Simulation summary

With PBE, we obtain for wurtzite AlSb an elastic constant C33 of 104.4 GPa, an elastic constant C44 of 23.03 GPa, a Poisson's ratio (Hill average) of 0.260, a Vickers hardness (empirical estimate) of 4.255 GPa, a longitudinal speed of sound in a polycrystal of 4.615 km/s and a transverse speed of sound in a polycrystal of 2.627 km/s. Measurements on AlSb (F-43m) find a Poisson's ratio of 0.268 (isotropic average of measured elastic constants), a Vickers hardness of 3.4 GPa, a longitudinal speed of sound of 4.91 km/s and a transverse speed of sound of 2.84 km/s.

With RPBE, we obtain for NaCl-type HfC a calculated band gap of 0.00 eV.

With PBE, we obtain for CuTa₂ [P4/mmm, No. 123] a formation energy of 0.67 eV per atom.

Calculations on a sheet of ZnS with PBEsol yield a calculated band gap of 2.64 eV.

Calculations on InCuAuCo [F4̄3m, No. 216] (-2.4% biaxial strain in the (110) plane) with PET-OMat-S (machine-learned potential) yield an energy relative to the unstrained cell of 13.15 meV/atom and a mean in-plane stress, positive in tension of -6.118 GPa.

With HSE06@PBE, we obtain for GeSi3O8 [P-4] (+3% uniaxial strain along [100]) a calculated band gap of 7.03 eV.

With LDA (VWN), we obtain for PbCsI₃ [Pm3̄m, No. 221] a hole mass (harmonic mean over directions) of 0.114 m_e.

With PBE, we obtain for Al₂Fe₃Mo₃C₂ [P4̄m2, No. 115] a net magnetic moment of 0.51 μB per atom.

With PBEsol, we obtain for Sn₃CaSe₂S₂ [P4/mmm, No. 123] (+2% biaxial strain in the (001) plane, other dimensions held) an energy relative to the unstrained cell of 9.051 meV/atom and a mean in-plane stress, positive in tension of 2.758 GPa.

Calculations on PbSnS₂ [P4/mmm, No. 123] (+4.5% shear strain between [110] and [001]) with r2SCAN yield a lowest optical phonon at the zone centre (negative if imaginary) of -134.2 cm⁻¹.

With MACE-MPA-0+D3(BJ) (machine-learned potential), we obtain for InTe [P6₃/mmc, No. 194] (on the lattice of InSe) (remark: without LO-TO splitting) a highest zone-center phonon frequency of 235 cm⁻¹.

Calculations on AlGaCO [P3m1, No. 156] with PBE+D3(BJ) yield a formation energy of -0.80 eV per atom.

With PBEsol, we obtain for ordered Sc₀.₂₅In₀.₂₅Al₀.₅N [Pm, No. 6] (+1% biaxial strain in the (100) plane) a volume of 12.5 Å³ per atom.

Calculations on MgGeN₂ [R3̄m, No. 166] with PBE yield a formation energy of 0.11 eV per atom.

With PBE, we obtain for Ni₃Pd₃CoMn [P4̄m2, No. 115] (-2% biaxial strain in the (001) plane) a volume of 12.8 Å³ per atom.

With PET-MAD-S 1.6 (machine-learned potential), we obtain for MoReO₆ [P42₁2, No. 90] a volume of 13.4 Å³ per atom.

Calculations on 211 MAX phase AlV₂C (+1.2% uniaxial strain along [11-20]) with PBEsol yield a volume of 11.8 Å³ per atom.

With PBE, we obtain for ordered In₀.₈Ga₀.₂P [Imm2, No. 44] (+3% uniaxial strain along [001], other dimensions held) an energy relative to the unstrained cell of 6.457 meV/atom and a uniaxial stress, positive in tension of 2.682 GPa.

Calculations on MnHg₅Se₂Te₄ [Cm, No. 8] with PBE yield a net magnetic moment of 0.41 μB per atom.

Calculations on PbHfSr₂O₆ [Fm3̄m, No. 225] (at 3 GPa) with MACE-MPA-0 (machine-learned potential) yield a volume of 14.6 Å³ per atom.

With PBE, we obtain for CuAu-I ordered InGaAs2 [P-4m2] a volume of 26.6 Å³ per atom.

With MACE-MPA-0 (machine-learned potential), we obtain for WMoSSe3 [P3m1] (remark: doubtful: it includes the strain energy of another functional's geometry) a formation energy of -0.64 eV per atom.

Calculations on wurtzite AlAs (+3% biaxial strain in the (0001) plane) with PBE yield a lowest optical phonon at the zone centre (negative if imaginary) of 71.46 cm⁻¹.

Calculations on BaSrF4 [P4/mmm] with PBE (remark: without LO-TO splitting) yield a highest zone-center phonon frequency of 325 cm⁻¹.